First-principles data

[rigid-ion Morse (force field)] BaSc2SnO6 [R32]: volume = 13 Å³ per atom
[r²SCAN] fcc Ag: bulk modulus = 103 GPa; vs experiment: bulk modulus 100 GPa (fcc)
[r²SCAN+D3(BJ)] ordered Ta0.875Nb0.125C [#12], -1% biaxial strain in the (001) plane: density of states within about 0.4 eV of the Fermi level = 0.302 states/eV per atom
[GFN1-xTB (tight binding)] 3R-WS2, +3.6% shear strain between [1-100] and [0001] (remark: without LO-TO splitting): highest zone-center phonon = 445 cm⁻¹; vs experiment: WS2 (P63/mmc): highest zone-centre phonon 438 cm⁻¹ (at 300 K, by infrared reflectance, on a pressed pellet)
[rev-vdW-DF2] ordered Ti0.5Zr0.5Te2 [#10], +2.4% uniaxial strain along [010], other dimensions held: mean distance to the nearest neighbour = 2.818 Å, shortest distance from Ti to its first shell of neighbours = 2.806 Å, longest distance from Ti to its first shell of neighbours = 2.807 Å
[r²SCAN] MoRu2Ir2Al4 [#156], -1.5% uniaxial strain along [0001]: lattice constant a = 4.112 Å, lattice constant c = 10.32 Å, density = 8.684 g/cm³, mean distance to the nearest neighbour = 2.488 Å, shortest distance from Mo to its first shell of neighbours = 2.499 Å, longest distance from Mo to its first shell of neighbours = 2.654 Å
[PBEsol] LiPbBr3 [Pm-3m]: formation energy = -0.9 eV per atom
[HSE06@PBE] BaPbSn2O6 [#123], at 10 GPa: theoretical band gap = 3.5 eV